r²SCAN+U predicts that LaLi2NiO4 in I-42m has a volume of 11 Å³/atom. r2SCAN meta-GGA gives AlBe2GaO5 in C2 a volume of 8 Å³/atom. r²SCAN+U predicts that AlLi2NiO4 in P2/c has a volume of 8 Å³/atom. DFT (PBE) predicts that scandium(III) fluoride in Pm-3m has a volume of 17 Å³/atom. Experimentally, ScF3 (Pm-3m) has a volume of 16.15 Å³/atom (300 K, diffraction). r²SCAN+U predicts that Co2Na3O5 in C2/m has a volume of 10 Å³/atom. DFT (PBE) gives stannous selenide in P4/nmm a volume of 30 Å³/atom. Measurements on SnSe (Fm-3m) find a volume of 27.27 Å³/atom (diffraction). r2SCAN meta-GGA gives Ge4Pt4Zr3 in Immm a volume of 17 Å³/atom. r²SCAN+rVV10 predicts that LiCuNi2O6 in R3 has a volume of 9 Å³/atom. r2SCAN meta-GGA gives CuNa2Sb in Cmcm a volume of 24 Å³/atom. r2SCAN meta-GGA gives B3CrO6 in P63/mmc a volume of 12 Å³/atom. r2SCAN meta-GGA gives BaCu2O5Y in P4/mmm a volume of 12 Å³/atom. r2SCAN meta-GGA predicts that Bi5Na3O12 in Pm has a volume of 14 Å³/atom. r²SCAN+rVV10 gives KRaBi in F-43m a volume of 51 Å³/atom. r2SCAN meta-GGA predicts that BaCoLaO4 in P4/nmm has a volume of 14 Å³/atom. r²SCAN+U predicts that GdCu3Fe4O12 in Im-3 has a volume of 10 Å³/atom. As measured, it has a volume of 10.01 Å³/atom (100 K, diffraction). r2SCAN meta-GGA gives AsRh2 in P4/nmm a volume of 15 Å³/atom.